{"formula": "monteponite (CdO)", "xc": "PBEsol", "incompressibility [GPa]": 146, "experiment": "bulk modulus 140 GPa"}
{"formula": "Al2PSb", "sg": "P3m1", "case": "1 GPa", "xc": "PBE", "remark": "doubtful: the gap is so narrow that the bands may be inverted", "electron effective mass m* [m_e]": 0.17}
{"formula": "AgCu2Al", "sg": "P-6m2", "xc": "PET-OMat-S (machine-learned potential)", "lowest q = 0 optical phonon frequency ν_opt (minus sign if imaginary) [cm^-1]": 130.1}
{"formula": "1T-LiTiS2", "sg": "P-3m1", "xc": "PBEsol", "DOS within ~0.2 eV of EF [states/eV per atom]": 0.484, "mean magnitude of the group velocity on the Fermi surface [10⁵ m/s]": 3.925, "unscreened plasma energy averaged over polarisation directions [eV]": 3.890, "unscreened plasma energy in the basal plane [eV]": 4.555, "free-carrier plasma energy in the c direction [eV]": 1.979, "mean ρ0 × λ over crystal directions [10⁻¹⁶ Ω m²]": 14.16}
{"formula": "ZnGeN2", "sg": "R-3m", "case": "+2.4% isotropic strain within the (0001) plane", "xc": "mBJ", "calculated bandgap energy [eV]": 1.93, "experiment": "ZnGeN2 (Pna21): band gap 3.4 eV (vapor-liquid-solid grown, photoluminescence)"}
{"formula": "HfTi2N3", "sg": "I4/mmm", "xc": "PBEsol", "DOS within ~0.2 eV of EF [states/eV per atom]": 0.352, "Hill-averaged shear modulus GH [GPa]": 183.1, "VRH Young's modulus [GPa]": 452.7, "stiffness matrix element C11 [GPa]": 542.2, "stiffness matrix element C12 [GPa]": 223.7, "stiffness matrix element C13 [GPa]": 115.9}
{"formula": "BN", "sg": "F-43m", "case": "6 GPa", "xc": "RPBE", "mh* (harmonic average over directions) [m_e]": 0.532}
{"formula": "rock-salt MgO", "xc": "PBEsol", "remark": "without LO-TO splitting", "highest phonon wavenumber at q = 0 (without LO–TO splitting) [cm^-1]": 393, "experiment": "highest zone-centre phonon 396 cm⁻¹ (rocksalt, single crystal, 300 K, infrared spectroscopic ellipsometry)"}